Simulation summary

compound & symmetry & system & method & remark & calculated bandgap [eV] & experimental value \\
\hline
MgSc$_2$N & P6$_3$/mmc, No. 194 & - & MS1 & - & 0.00 & - \\
Mn$_{23}$C$_6$ & Fm$\bar{3}$m, No. 225 & - & GAM & doubtful & 0.00 & - \\
ZnCdTeSe & P4/mmm & - & GGA-PBEsol & - & 0.00 & - \\
HfTe & P-6m2 & - & HSE & - & 0.00 & - \\
Ca$_2$Pd$_2$GaSn$_3$ & Cm, No. 8 & - & r²SCAN & - & 0.00 & - \\
PbS$_3$ & P2$_1$/m, No. 11 & at 1.5 gigapascals & QSGW & doubtful & 0.61 & - \\
Pb$_2$Mg$_2$SSe$_3$ & P4mm, No. 99 & - & mTASK & - & 2.21 & - \\
monoclinic benzene (C6H6) & P21/c & - & optB86b-vdW & - & 4.23 & - \\
nitronium nitrate (N$_2$O$_5$) & - & at 2 gigapascals & evGW@r2SCAN & - & 7.17 & - \\
NbMo2Se2Te4 & P3m1 & - & HSE12s & - & 0.00 & - \\
LiSc4Ir2 & R-3m & - & HISS & doubtful: it relaxed to a cell whose proportions differ from the given one's by over 8% & 0.00 & - \\
Nb$_3$Co$_2$Rh & Cm, No. 8 & at 6 gigapascals & r²SCAN & - & 0.00 & - \\
Ti$_4$IrRh$_3$As$_4$ & P$\bar{4}$3m, No. 215 & - & rSCAN & - & 1.05 & - \\
Zn$_5$HgSe$_6$ & P1, No. 1 & - & r2SCANh & - & 1.34 & - \\
Ba$_2$Pt$_3$CuSn$_4$ & P$\bar{4}$m2, No. 115 & - & r²SCAN & - & 0.00 & - \\
Pd$_2$Al & P6$_3$/mmc, No. 194 & - & GGA-PBEsol & - & 0.00 & - \\
IrPt$_5$ & C2/m, No. 12 & at 16 gigapascals & LDA+SOC & - & 0.00 & - \\
V7Mo & P4/mmm & on the lattice of Nb7Mo & r²SCAN & - & 0.00 & - \\
beta-PbO & Pbcm, No. 57 & - & vdW-DF2 & - & 2.10 & band gap 2.7 eV (orthorhombic, indirect) \\
ordered LaP$_{0.8}$As$_{0.2}$ & Immm, No. 71 & - & r²SCAN & doubtful: the gap is so narrow that the bands may be crossed or inverted & 0.08 & - \\
BaPd$_2$S$_4$ & P2$_1$/m, No. 11 & -0.8% isotropic strain within the (001) plane & PBE0-1/3 & - & 3.09 & - \\
Mg$_8$S$_5$Se$_2$Te & P3m1, No. 156 & - & rMS-RPBEl & - & 1.86 & - \\
C$_5$N$_4$ & R3c, No. 161 & +3% (11$\bar{2}$0) biaxial strain, out-of-plane dimension fixed & HSE12 & - & 8.22 & - \\
Ni$_2$PtAl$_3$ & Cmmm, No. 65 & - & HISS & - & 0.00 & - \\
Ba$_2$MgAs$_2$ & Cmc2$_1$, No. 36 & - & r2SCAN0 & - & 2.34 & - \\
Ni$_2$Cu$_2$Zn & R$\bar{3}$m, No. 166 & - & HSE & - & 0.00 & - \\
rhombohedral ZnIrMg2O6 & R3, no. 146 & strained +3% in shear between [11-20] and [0001] & r²SCAN & - & 0.00 & - \\
InTeF & P$\bar{1}$, No. 2 & - & HSE06+D3(BJ) & - & 1.63 & - \\
Ni2Ge & Pnma & - & MS1 & - & 0.00 & - \\
wolframite-type NiMoO$_4$ & - & uniaxial [010] strain of +1.6% & GGA-PBEsol & - & 0.15 & unstrained NiMoO4 (P2/c): band gap 1.7 eV (polycrystal, 295 K, optical reflectance edge) \\
CdMnSe2 & R3m & - & r²SCAN & not the ground state & 0.75 & - \\
C$_{16}$F$_8$I$_2$ & P2$_1$/c, No. 14 & at 6 gigapascals & DD-r2SCANH & - & 3.38 & - \\